Compound, Symmetry, Case, Theory, Remark, Result, lab value
hexagonal AuCN, P6mm, -, r2SCAN+rVV10, -, shear modulus G 30 GPa; modulus of elasticity 78 GPa, -
monoclinic Cu2CdSnTe3S, Cm, -, DFT-r2SCAN, -, magnetization M 0.00 μB/atom, -
hexagonal Pd2HfGa, P63/mmc, -, DFT-r2SCAN, -, enthalpy of formation -0.77 eV/atom, -
tetragonal Zn5Al2S8, I-4m2, element: S, "r2SCAN, with a core hole", -, average S 2p3/2 core-electron binding energy (CEBE) in the core-hole approach 161.01 eV; maximum S 2p3/2 BE difference between sites 0.65 eV, -
tetragonal CeRuAsN(001) surface, P4/nmm, -, "learned potential, on a structure that it relaxed and DFT didn't", -, "hydrogen adsorption energy predicted by a machine-learning interatomic potential on a structure optimised by the potential rather than by DFT -0.39 eV; adsorption energy of OH predicted by a machine-learned interatomic potential on its own optimized structure, with no DFT optimization -1.86 eV; E_ads(H) − E_ads(OH) (ML potential energies and geometry, not DFT-relaxed) 1.47 eV", -
monoclinic Ba16Cu15InO24, Cm, -, r2SCANh, -, magnetization M 0.00 μB/atom, -
monoclinic CuAl31Bi16Sb16, C2, -, r2SCAN+rVV10, -, bulk modulus 52 GPa, -
tetragonal Sr7AgSn8F48, I4/mmm, -, r2SCAN0, the magnetic order is undecided, largest atom-resolved magnetic moment 0.72 μ_B; saturation magnetic polarisation J_s 0.01 T, -
In24GeSi23O72, P312, -, DFT-HSE06, -, calculated band gap E_g 4.31 eV, -
tetragonal CrNi4(121) surface, I4/m, -, RPBE, -, DFT-RPBE adsorption energy E_ads of H -0.52 eV; ΔE_OH* (RPBE) -0.37 eV; RPBE adsorption energy of H relative to that of OH -0.15 eV, -
stibiocolumbite (NbSbO4), -, -, DFT-r2SCAN, -, cell volume per atom 13.6 A^3/atom, volume 13.47 Å³/atom (diffraction)
monoclinic Na2ZrTe3, C2/m, -, DFT-HSE06, -, calculated band gap E_g 1.28 eV, -
Ag2AlBS4, I-4, -, r2SCAN+rVV10, -, crystallographic density D_x 4.30 g cm⁻³; energy above the convex hull of competing phases 17 meV atom⁻¹; cohesion energy 4.20 eV/atom, -
trigonal Ni7Cu2, P-3m1, -, DFT-r2SCAN, the magnetic order is undecided, largest atom-resolved magnetic moment 0.81 μ_B; saturation magnetic polarisation J_s 0.59 T; magnitude of the spin polarisation P at the Fermi energy 70 %; min(E_non-FM) − E_FM 0.0 meV per magnetic atom, -
orthorhombic NdSmS3, Pnma, -, DFT-HSE06, 4f levels left out, calculated smallest direct gap 1.51 eV; calculated band-gap energy (incl. SOC) 1.45 eV, -
BaMg2Bi2, P-3m1, (10-12) surface, DFT-r2SCAN, -, E_surf 0.51 J/m^2, -